Simulation summary

Compound & Symmetry & Case & Theory & Remark & Average volume per atom [Å³ per atom] & experiment \\
\hline
germanium oxide & C2/c, monoclinic & - & MACE-MPA-0 (machine-learned potential) & - & 17.0 & GeO2 (P42/mnm): volume = 9.26 Å³/atom (diffraction) \\
NiTiSi & P-62m, hexagonal & - & PBEsol & - & 12.9 & NiTiSi (Pnma): volume = 13.19 Å³/atom (diffraction) \\
ordered Ge0.125Si0.875 & Amm2, orthorhombic & (100) plane strained biaxially by +0.5% & PBEsol & - & 20.6 & - \\
NbCrS4 & Cmmm, orthorhombic & ferromagnetic configuration & PBEsol & - & 18.3 & - \\
TaVO4 & P-4m2, tetragonal & - & PET-OMat-S (machine-learned potential) & - & 10.3 & - \\
InLu3S4 & Pm-3m, cubic & - & SevenNet-0 (machine-learned potential) & - & 20.5 & - \\
Al3Ni2Co & P4/mmm, tetragonal & - & LDA & doubtful & 11.3 & - \\
ScNbSn4 & F222 & +3% biaxial strain in the (010) plane & PBEsol & - & 22.3 & - \\